Simulation summary

Calculations on hexagonal B₂Ti with r2SCAN+rVV10 yield an atomic volume of 8.5 Å³ per atom. In experiments on it, the volume is 8.55 Å³/atom (diffraction).

With GGA-PBEsol, we obtain for Mg2Hg2STe3 (Pmm2) an atomic volume of 31.2 Å³ per atom.

Calculations on BSe (Fmm2, no. 42) with r2SCAN+rVV10 yield an atomic volume of 16.5 Å³ per atom.

Calculations on Ba3SrO4 (Pm-3m) with TM yield an atomic volume of 20.3 Å³ per atom.

With GGA-PBEsol, we obtain for Lu2Ag2Se3S (Cm) (at 2 GPa) an atomic volume of 22.4 Å³ per atom.

Calculations on FeRuRhGe (F-43m) with HSE yield an atomic volume of 13.4 Å³ per atom.

With r²SCAN, we obtain for CsNaO₄Os (I4̄, no. 82) an atomic volume of 23.4 Å³ per atom.

Calculations on MoVP (P-62m) with GGA-PBEsol yield an atomic volume of 12.9 Å³ per atom.

With HSE06+D3(BJ), we obtain for F₈MgSb₂ (C2/m, no. 12) an atomic volume of 14.1 Å³ per atom.

With LDA, we obtain for BGaP₂ (P4̄m2, no. 115) (+1.2% (110) biaxial strain) an atomic volume of 15.4 Å³ per atom.

With MACE-MPA-0 (machine-learned potential), we obtain for WNiSi2 (Cm) an atomic volume of 12.9 Å³ per atom.

Calculations on Ge₄SiSn₃ (Cm, no. 8) (under 1.5 GPa) with GGA-PBEsol yield an atomic volume of 26.1 Å³ per atom.

With PET-OMat-S (machine-learned potential), we obtain for Ti6PtAs2 (P-62m) an atomic volume of 16.5 Å³ per atom.

With r²SCAN, we obtain for AlCu₂Sr₂ (Immm, no. 71) an atomic volume of 25.0 Å³ per atom.

With MS1, we obtain for CdMgSTe (R3m, no. 160) (+1% (0001) biaxial strain) an atomic volume of 29.2 Å³ per atom.

Calculations on Ba₃GaO (Pm3̄m, no. 221) with r2SCAN+D4 yield an atomic volume of 31.7 Å³ per atom.

With PET-MAD-S 1.6 (machine-learned potential), we obtain for AsGa₂In₂Sb₃ (P3m1, no. 156) an atomic volume of 30.4 Å³ per atom.

Calculations on SrMg2H6 (P4/mmm) (at 4 GPa) with HSE yield an atomic volume of 11.7 Å³ per atom.

Calculations on Hg7SeTe6 (R3m) with LDA yield an atomic volume of 33.1 Å³ per atom.

Calculations on Ge₃Pt₂Si (Pm, no. 6) with vdW-DF3-opt2 yield an atomic volume of 17.4 Å³ per atom.

Calculations on HfZrSnTe6 (P3m1) with LDA yield an atomic volume of 28.8 Å³ per atom.

With GGA-PBEsol, we obtain for In₃PSTe (P3m1, no. 156) an atomic volume of 23.4 Å³ per atom.

Calculations on Cu₂S₃Si (Cmc2₁, no. 36) (-1% [100] uniaxial strain) with B3LYP yield an atomic volume of 18.7 Å³ per atom.

With SevenNet-0 (machine-learned potential), we obtain for Cd₂O₈Zr₃ (C2/m, no. 12) an atomic volume of 14.8 Å³ per atom.